| crystal | space group | system | method | calculated electronic band gap [eV] | observed |
|---|---|---|---|---|---|
| SnBiSbTe4 | - | free-standing 2D crystal | r2SCAN meta-GGA | 0.85 | - |
| Sc2GaAlO6 | Cm | on the lattice of In2GaAlO6 | HSEsol | 5.09 | - |
| orthorhombic Mo2Ru5Co | Amm2, orthorhombic | - | LAK | 0.00 | - |
| hexagonal erbium disilicide | P6/mmm, hexagonal | -2% biaxial strain in the (0001) plane | DFT (PBEsol) | 0.00 | - |
| CdZn2O3 | P3m1 | - | PBE0@PBE | 2.08 | - |
| hexagonal cadmium telluride | P63mc, hexagonal | - | DFT (PBE) | 0.80 | CdTe (F-43m): band gap = 1.44 eV |
| trigonal ordered GaP0.25As0.75 | P3m1, trigonal | at 6 GPa | DFT (PBE) | 0.80 | GaP0.25As0.75 (alloy, F-43m): band gap = 1.72 eV (film, photoluminescence) |
| monoclinic ordered In0.375Ga0.625Sb | Pm, monoclinic | +1% uniaxial strain along [001] | r2SCAN+D4 | 0.00 | - |
| InGa3O6 | Cm | -3% uniaxial strain along [100] | vdW-DF2 | 1.07 | (In0.25Ga0.75)2O3 (alloy): band gap = 4.55 eV (film) |
| trigonal ordered Mg0.5Zn0.5Te | P3m1, trigonal | - | DFT (PBE) | 1.38 | - |
| hexagonal Re2N | P63/mmc, hexagonal | - | LAK | 0.00 | - |
| orthorhombic ordered CdS0.5Se0.5 | I212121, orthorhombic | - | r2SCAN meta-GGA | 1.24 | - |
| ZrC | Fm-3m | on the lattice of TiC | optB88-vdW | 0.00 | - |
| orthorhombic TiGeSi | F222, orthorhombic | +1.5% uniaxial strain along [100] | DFT (PBEsol) | 0.00 | - |
| monoclinic Ag2H2PCl | Pm, monoclinic | - | PBE+D3(BJ) | 0.85 | - |
| tetragonal ordered HgS0.5Se0.5 | P-4m2, tetragonal | on the lattice of Cd2SSe | r2SCAN meta-GGA | 0.00 | - |
| B1 lithium fluoride | - | - | r2SCAN+rVV10 | 10.38 | band gap = 13.6 eV (direct, at zone centre) |
| γ-indium sulfide | - | -1% biaxial strain in the (0001) plane | HSE06@PBE | 1.30 | In2S3 (γ, P-3m1): optical gap = 1.44 eV (300 K, Sb-doped, absorption) |
| rhombohedral Mg6WTeO12 | R-3, rhombohedral | - | PBE0@PBE | 6.03 | - |
| MgCdZn4O6 | P3m1 | - | PW91 | 0.39 | - |
| rhombohedral ordered YSc0.5Al0.5N2 | R-3m, rhombohedral | - | RPBE | 0.36 | - |
| orthorhombic HfMoSi | Pnma, orthorhombic | - | DFT (PBEsol) | 0.00 | - |
| trigonal aluminum arsenate | P3221, trigonal | on the lattice of AlPO4 | HSE06@PBE | 6.05 | - |
| gamma-silicon nitride | Fd-3m, cubic | at 3 GPa | DFT (PBE) | 3.44 | Si3N4 (c (cubic), Fd-3m) at ambient pressure: band gap = 4.8 eV |
| monoclinic Sn6SiC5 | Cm, monoclinic | at 4 GPa | r2SCAN meta-GGA | 0.00 | - |
| monoclinic zirconia | - | +1.5% uniaxial strain along [010] | HSE06@PBE | 5.61 | unstrained ZrO2 (P21/c): band gap = 5.3 eV |
| high quartz (silica) | - | +4.5% biaxial strain in the (0001) plane, other dimensions held | WC | 5.13 | unstrained SiO2 (quartz, P3121): band gap = 9.0 eV (approximate) |
| Fe3N4 | Fd-3m | - | HSEsol | 0.00 | - |
| zinc-blende AlP | F-43m | - | LAK | 2.40 | band gap = 2.45 eV (300 K) |
| rhombohedral ordered GaTe0.5Se0.5 | R3m, rhombohedral | -1.5% biaxial strain in the (0001) plane | HSE06@PBE | 1.02 | GaTe0.5Se0.5 (alloy, monoclinic, C2/m): band gap = 1.8 eV (nanostructure, photoluminescence) |
| cubic LiAgO | F-43m, cubic | - | MS2 | 0.00 | - |
| half-Heusler ScNiBi | F-43m, cubic | -2.4% biaxial strain in the (001) plane, other dimensions held | GW (G0W0@PBE) | 0.46 | - |